DFT results

| compound | symmetry | system | observed | method | result |
|---|---|---|---|---|---|
| In2Ga2P3As | Pm | Cd substituting for Ga (site 1 of 2), 25% Cd | - | DFT-PBEsol | lattice parameter along the a axis 6.700 Å; lattice parameter b 4.019 Å; c-axis lattice parameter 7.071 Å; mean dopant–neighbour distance over the 4 closest atoms 2.519 Å; relative change in volume per atom 2.420 % |
| Sc2MgS4 | #141 | Y substituting for Sc (Y(Sc)), 1 out of 8 | - | DFT-r2SCAN | lattice parameter along the a axis 7.587 Å; c-axis lattice parameter 10.71 Å; mean dopant–neighbour distance over the 6 closest atoms 2.707 Å; relative change in volume per atom 1.706 % |
| SiO2 | P6222 | - | a = 4.999, c = 5.459 Å (β-quartz), density = 2.533 g/cm³ (high quartz (hexagonal, called α in source), high-temperature form) | DFT-r2SCAN | lattice parameter along the a axis 5.062 Å; c-axis lattice parameter 5.544 Å; volumetric mass density 2.433 g cm⁻³; average nearest-neighbor distance 1.609 Å; mean separation ⟨d⟩ between silicon and its 4 closest neighbors 1.609 Å |
| Zn3SSeTe | #156 | Cl substituting for S (Cl(S)) (site 2 of 2), 1 out of 6 | - | DFT-r2SCAN | lattice parameter along the a axis 4.096 Å; c-axis lattice parameter 19.89 Å; mean dopant–neighbour distance over the 4 closest atoms 2.669 Å; relative change in volume per atom 2.360 % |
| Ge3Si3N8 | #174 | Sb substituting for Si (Sb(Si)), 1 out of 6 | - | DFT-PBEsol | lattice parameter along the a axis 7.858 Å; c-axis lattice parameter 3.066 Å; mean dopant–neighbour distance over the 4 closest atoms 2.038 Å; relative change in volume per atom 4.069 % |
| Mo2S3Se | #156 | - | - | rev-vdW-DF2 | lattice parameter along the a axis 3.200 Å; c-axis lattice parameter 12.51 Å |
| NbTaC2 | #166 | N substituting for C (N(C)), 1 out of 14 | - | DFT-PBEsol | lattice parameter along the a axis 3.141 Å; c-axis lattice parameter 15.40 Å; mean dopant–neighbour distance over the 6 closest atoms 2.270 Å; relative change in volume per atom -0.203 % |
| Bi4SeTe5 | Pm | - | - | PBE+D3(BJ) | lattice parameter along the a axis 7.515 Å; lattice parameter b 4.339 Å; c-axis lattice parameter 10.29 Å; volumetric mass density 7.916 g cm⁻³; average nearest-neighbor distance 3.036 Å; angle β between the conventional lattice vectors a and c 104.0 degrees |
| Mg2SSe | P-4m2 | - | - | DFT-PBEsol | lattice parameter along the a axis 4.099 Å; c-axis lattice parameter 5.784 Å |
| InSc3N4 | #123 | - | - | DFT-PBEsol | lattice parameter along the a axis 3.185 Å; c-axis lattice parameter 9.076 Å; volumetric mass density 5.513 g cm⁻³; average nearest-neighbor distance 2.222 Å; shortest interatomic contact 2.190 Å |
| NbTaO5 | #25 | - | - | DFT-PBE | lattice parameter along the a axis 3.847 Å; lattice parameter b 7.378 Å; c-axis lattice parameter 6.244 Å |
| GaIn2AsSb2 | #156 | - | - | DFT-r2SCAN | lattice parameter along the a axis 4.436 Å; c-axis lattice parameter 10.88 Å |
| CuAu-type GaInAs2 | - | - | - | DFT-PBEsol | lattice parameter along the a axis 4.145 Å; c-axis lattice parameter 5.910 Å; volumetric mass density 5.467 g cm⁻³; average nearest-neighbor distance 2.513 Å; mean separation ⟨d⟩ between arsenic and its 4 closest neighbors 2.547 Å |
| InSe | #2 | - | InSe (phase not stated): density = 5.55 g/cm³ | r2SCAN+D3(BJ) | lattice parameter along the a axis 4.104 Å; lattice parameter b 4.748 Å; c-axis lattice parameter 6.209 Å; volumetric mass density 6.009 g cm⁻³; average nearest-neighbor distance 2.675 Å; mean separation ⟨d⟩ between indium and its 4 closest neighbors 2.709 Å |
| LiBC | P63/mmc | Mg substituting for Li, 1 in 18 | - | DFT-PBE | lattice parameter along the a axis 2.758 Å; c-axis lattice parameter 7.072 Å; mean dopant–neighbour distance over the 12 closest atoms 2.380 Å; relative change in volume per atom 0.408 % |
| pentlandite Co9S8 | - | Ni substituting for Co (Ni(Co)) (6-fold site), 1 out of 18 | - | DFT-r2SCAN | lattice parameter along the a axis 9.752 Å; mean dopant–neighbour distance over the 6 closest atoms 2.368 Å; relative change in volume per atom 1.063 % |
| GeSc2Se2Te2 | #44 | - | - | DFT-PBEsol | lattice parameter along the a axis 5.595 Å; lattice parameter b 5.690 Å; c-axis lattice parameter 11.12 Å; volumetric mass density 5.399 g cm⁻³; average nearest-neighbor distance 2.694 Å; shortest interatomic contact 2.606 Å |
| Al4BAs4Sb | Cm | Zn substituting for Al (site 3 of 4), 12.5% Zn | - | DFT-r2SCAN | lattice parameter along the a axis 20.78 Å; lattice parameter b 3.849 Å; c-axis lattice parameter 5.703 Å; mean dopant–neighbour distance over the 4 closest atoms 2.438 Å; relative change in volume per atom -0.792 % |
| ThCr2Si2-type Pd2BaAs2 | - | Sr substituting for Ba (Sr(Ba)), 1 out of 5 | - | DFT-r2SCAN | lattice parameter along the a axis 4.487 Å; c-axis lattice parameter 10.42 Å; mean dopant–neighbour distance over the 18 closest atoms 3.466 Å; relative change in volume per atom -1.412 % |
| CuPdLa2Sb4 | #115 | - | - | DFT-PBEsol | lattice parameter along the a axis 4.416 Å; c-axis lattice parameter 10.01 Å |
| ZnMgBa4As4 | #23 | Cs substituting for Ba (Cs(Ba)), with 25% cesium | - | DFT-PBE | lattice parameter along the a axis 6.652 Å; lattice parameter b 7.150 Å; c-axis lattice parameter 13.98 Å; mean dopant–neighbour distance over the 8 closest atoms 3.583 Å; relative change in volume per atom 3.661 % |
| NiPdSi | #189 | - | - | DFT-r2SCAN | lattice parameter along the a axis 6.079 Å; c-axis lattice parameter 3.503 Å; volumetric mass density 8.585 g cm⁻³; average nearest-neighbor distance 2.356 Å; mean separation ⟨d⟩ between palladium and its 11 closest neighbors 2.651 Å |
| SrZn2Sb2 | P-3m1 | - | a = 4.503, c = 7.721 Å (polycrystal) | DFT-PBE | lattice parameter along the a axis 4.561 Å; c-axis lattice parameter 7.754 Å; volumetric mass density 5.491 g cm⁻³; average nearest-neighbor distance 2.860 Å; shortest interatomic contact 2.734 Å |
| Sr2NF | #166 | - | - | DFT-PBE | lattice parameter along the a axis 3.789 Å; c-axis lattice parameter 18.67 Å; volumetric mass density 4.469 g cm⁻³; average nearest-neighbor distance 2.636 Å; shortest interatomic contact 2.584 Å |
| PbC2O4 | #2 | - | - | rev-vdW-DF2 | lattice parameter along the a axis 5.535 Å; lattice parameter b 5.668 Å; c-axis lattice parameter 6.842 Å |
| Zn4Li4As3P | #215 | - | - | DFT-PBEsol | lattice parameter along the a axis 5.829 Å |
| Ga2NAs | R3m | S substituting for N, 1 in 7 | - | DFT-PBEsol | lattice parameter along the a axis 3.677 Å; c-axis lattice parameter 17.94 Å; mean dopant–neighbour distance over the 4 closest atoms 2.519 Å; relative change in volume per atom 5.038 % |
| VFe2Al | Fm-3m | Zn substituting for Fe, 1 in 16 | - | DFT-PBEsol | lattice parameter along the a axis 5.662 Å; mean dopant–neighbour distance over the 8 closest atoms 2.492 Å; relative change in volume per atom 1.202 % |
| Sc3InAlN5 | Imm2 | - | - | DFT-r2SCAN | lattice parameter along the a axis 3.140 Å; lattice parameter b 4.501 Å; c-axis lattice parameter 15.76 Å; volumetric mass density 5.172 g cm⁻³; average nearest-neighbor distance 2.182 Å; mean separation ⟨d⟩ between scandium and its 6 closest neighbors 2.236 Å |
| As2Se3 | #12 | - | a = 13.37, b = 3.73, c = 9.31 Å (powder, diffraction, on the paper's own axes); As2Se3 (amorphous): density = 4.62 g/cm³ (290 K) | PBE+D3(BJ) | lattice parameter along the a axis 13.24 Å; lattice parameter b 3.750 Å; c-axis lattice parameter 9.274 Å; volumetric mass density 5.611 g cm⁻³; average nearest-neighbor distance 2.537 Å; angle β between the conventional lattice vectors a and c 96.04 degrees |
| MoWTa2P4 | #8 | - | - | DFT-r2SCAN | lattice parameter along the a axis 8.638 Å; lattice parameter b 3.276 Å; c-axis lattice parameter 8.620 Å |
| Sn2GeSeTe2 | P21/m | - | - | DFT-PBE | lattice parameter along the a axis 7.548 Å; lattice parameter b 4.358 Å; c-axis lattice parameter 10.76 Å; volumetric mass density 6.047 g cm⁻³; average nearest-neighbor distance 2.933 Å; angle β between the conventional lattice vectors a and c 90.45 degrees |